Computed values

crystal	symmetry	system	functional	remark	result	measured
Ga2 S1 Se3 Tl2	P3m1, #156	-	SevenNet-0 (machine-learned potential)	doubtful: it includes the strain energy of another functional's geometry	formation energy per atom -0.32 eV atom⁻¹	-
Cd2 Cl6 Zn1	C2/m, #12	(010) plane strained biaxially by +1.6%	GLLB-SC	-	electron band mass 0.45 m_0	-
Ag1 In1 Te2	R3m, #160	-	PET-MAD-S 1.6 (machine-learned potential)	-	C$_{44}$ 5.83 GPa	-
In4 Mg1 O1 P4	P$\bar{4}$3m, #215	-	DFT-PBEsol	-	cell volume per atom 20.3 Å^3/atom	-
HgFeAl4Se8	F-43m	on the lattice of HgFeAl4S8	DFT-PBEsol	-	total magnetic moment per atom 0.28 μB per atom	-
As1 Ga2 In2 Sb3	R3m, #160	-	MACE-MPA-0+D3(BJ) (machine-learned potential)	-	incompressibility 51 GPa	-
Fe4PtNi3	Cmmm	+1% uniaxial strain along [010]	DFT-PBE	-	unit-cell parameter a 5.117 angstrom; unit-cell parameter b 7.380 angstrom; c 5.123 angstrom; density 10.21 g/cm^3; mean NN distance 2.520 angstrom; shortest bond length from Pt to its first coordination sphere 2.559 angstrom	-
Cd1 Cu1 S2	R3m, #160	in the CdMnS$_2$ lattice	PW91	-	electronic density of states near the Fermi level (within about 0.2 eV) 0.727 states/eV per atom; average band velocity magnitude at E$_F$ 3.055 10⁵ m/s	-
Ga2 In1 Sb3	P3m1, #156	-	DFT (LDA)	-	formation energy per atom -0.09 eV atom⁻¹	-
Zr2V3N5	R-3m	-2.25% uniaxial strain along [0001], other dimensions held	DFT-PBE	-	total magnetic moment per atom 0.00 μB per atom	-
Mg2 S1 Se3 Zn2	P3m1, #156	(0001) plane strained biaxially by +0.5%	DFT-PBEsol	-	static dielectric constant ε$_0$ 8.6	-
hcp Ag	-	-	DFT-PBEsol	-	cell volume per atom 16.6 Å^3/atom	volume = 17.81 Å³/atom (diffraction)